First-principles data

vdW-DF3-opt2 predicts that Y2AsN in P4/mmm, No. 123 (at 5 gigapascals) has a volume of 18.8 Å³/atom.
HSE06 gives Pb3SnCa2Te6 in C2, No. 5 a formation enthalpy of -0.88 eV per atom.
GGA-PBEsol gives AgBaP in P63/mmc, No. 194 (remark: without LO-TO splitting) a highest-frequency Γ mode without LO–TO splitting of 233 cm-1.
RPA@r²SCAN gives Hf2GeC in P4/mmm, No. 123 (remark: doubtful: the cell and its end members may not have kept one structure) an E_mix (ref. HfC and HfGe, both Fm-3m) of 455.7 meV/atom.
r²SCAN+D3(BJ) gives HfSr2Te4 in Pbam, No. 55 a CBM effective mass of 0.46 m₀.
GGA-PBEsol predicts that NiZr2Si2 in Immm, No. 71 has a θ_D from elastic constants of 545.5 K.
r²SCAN gives AlRbSi in P-6m2, No. 187 a crystallographic density D_x of 2.561 g/cm^3, a mean nearest-neighbour distance of 2.904 Å, a unit-cell parameter a of 4.245 Å, a lattice constant c of 5.839 Å and an average of the 18 shortest interatomic distances from the Rb site of 3.956 Å.
HLE16 gives YSF (yttrium fluorosulfide) in P-6m2, No. 187 a mean high-frequency relative permittivity of 5.293, a direction-averaged n(0) of 2.301 and an optical birefringence (extraordinary minus ordinary) of 0.082.
In experiments on NO2 (P21/c), the volume is 13.54 Å³/atom (228 K, diffraction). sX-LDA predicts that NO2 (nitrogen dioxide) in P-1, No. 2 has a volume of 11.3 Å³/atom.
HSE06 gives PdLaGeN in P4/nmm, No. 129 a calculated band gap E_g of 0.00 eV.
When RuV (CsCl type, Pm-3m) is measured, the band gap is 0 eV (a metal, no gap). LDA gives RuV in P4/nmm, No. 129 a calculated band gap E_g of 0.00 eV.
PET-OMat-S+D3(BJ) (machine-learned potential) gives Cd2MgCl6 in C2/m, No. 12 an incompressibility of 22 GPa.
vdW-DF2 predicts that TaCuAg2Te4 in P-42m, No. 111 has a formation enthalpy of -0.23 eV per atom.
r²SCAN-L predicts that MoAl2 in Cmmm has a volume of 15.0 Å³/atom.
rev-vdW-DF2 predicts that Ge2BiInTe5 in Cm, No. 8 has a formation enthalpy of -0.14 eV per atom.
r²SCAN gives CdLiKO2 in P3m1, No. 156 a formation enthalpy of -1.50 eV per atom.